DFT results

We ran r2SCAN+rVV10 on cubic Ru3Ge (ruthenium germanide) [Fm-3m, #225] and found that its net magnetization is 0.78 μB per atom. We ran hybrid DFT (HSE06) on orthorhombic Co-Ni-Ru compound Co5Ni3Ru2 [Amm2, #38] and found that its net magnetization is 1.43 μB per atom. When FeCuBi2O6 [R3] is calculated with DFT-PBEsol (remark: not the ground state), the net magnetization is 0.30 μB per atom. When cubic Hf-Fe-Pt compound HfFe4Pt [F-43m, #216] (↑↑↓↓ spin order) is calculated with BEEF-vdW, the net magnetization is 0.00 μB per atom. When EuMnAlIn2 [P4/mmm] is calculated with hybrid DFT (HSE06), the net magnetization is 1.86 μB per atom. When rhombohedral Mn3CdSe2Te2 [R3m, #160] is calculated with TASK (remark: not the ground state), the net magnetization is 1.87 μB per atom. We ran PBEsol+U on hedenbergite (FeCaSi2O6) ((001)-layered antiferromagnetic order) and found that its net magnetization is 0.00 μB per atom. When Ni2Cu3 [Immm] is calculated with AM05+SOC, the net magnetization is 0.07 μB per atom. When orthorhombic Mn-Ni compound Mn7Ni [Pmmm, #47] is calculated with DFT-PBEsol (remark: doubtful), the net magnetization is 0.06 μB per atom. We ran WC on rhombohedral Pu-Co compound PuCo3 [R-3m, #166] (remark: doubtful) and found that its net magnetization is 0.43 μB per atom. Measurements on unstrained Fe3Sn (P63/mmc) find a saturation moment per atom of 1.7 μB (single crystal, 2 K, SQUID magnetometry). When hexagonal Fe-Sn compound Fe3Sn [P63/mmc, #194] (+1% (10-10) biaxial strain) is calculated with DFT (r2SCAN), the net magnetization is 2.00 μB per atom. We ran hybrid DFT (HSE06) on CoPt3Pd4 [C2/m] and found that its net magnetization is 0.62 μB per atom. We ran DFT (LDA) on trigonal VHf2S2Se4 [P-3m1, #164] and found that its net magnetization is 0.12 μB per atom. When CsVCl3 [P63/mmc] is calculated with DFT-PBEsol, the net magnetization is 0.48 μB per atom. When tetragonal Mn-Fe-Ni compound Mn2Fe5Ni [P4mm, #99] is calculated with DFT-PBEsol, the net magnetization is 1.83 μB per atom. We ran DFT (LDA) on MgCu2-type Ni2Pu and found that its net magnetization is 1.66 μB per atom. We ran r2SCAN+rVV10 on monoclinic C14H24N2NiO15P4 [C2/c, #15] (-2% (001) biaxial strain) and found that its net magnetization is 0.03 μB per atom. When orthorhombic Mn-Fe-Co-Pt compound MnFe3Co3Pt [Pmm2, #25] (+2.4% (010) biaxial strain) is calculated with DFT (r2SCAN), the net magnetization is 2.28 μB per atom. When paramontroseite VO2 [Pnma] (+2% uniaxial strain along [001], other dimensions held) is calculated with hybrid DFT (HSE06), the net magnetization is 0.33 μB per atom. We ran r2SCAN+D3(BJ) on alpha-oxygen (O) (uniaxially strained by -1% along [010]) (remark: doubtful: a reported test of magnetic order or of stability may not show what is said of it) and found that its net magnetization is 1.00 μB per atom. Experiment gives unstrained MnGe (B20, P213) a saturation moment per atom of 0.95 μB (in a saturating field, 5 K, approximate; field-induced technical saturation above about 13 T, helimagnet, magnetization curves). We ran hybrid DFT (HSE06) on cubic manganese monogermanide (MnGe) [P213, #198] (+3% strain along [001], no Poisson relaxation) and found that its net magnetization is 1.46 μB per atom. We ran DFT-PBEsol on monoclinic pentavanadium octasulfide (V5S8) [C2/m, #12] ((100) in-plane biaxial strain of +1.5%, no out-of-plane cell relaxation) and found that its net magnetization is 0.12 μB per atom. We ran DFT (LDA) on TaV2MoO6 [R3] (-1.6% biaxial strain in the (0001) plane) (remark: doubtful: the cells may differ in a second way, such as a distortion that only some of them made, so their differences needn't come from the stated change) and found that its net magnetization is 0.31 μB per atom. When orthorhombic Ru-Cu-Al compound RuCuAl [Imma, #74] (uniaxially strained by +1% along [001]) is calculated with DFT-PBEsol, the net magnetization is 0.16 μB per atom.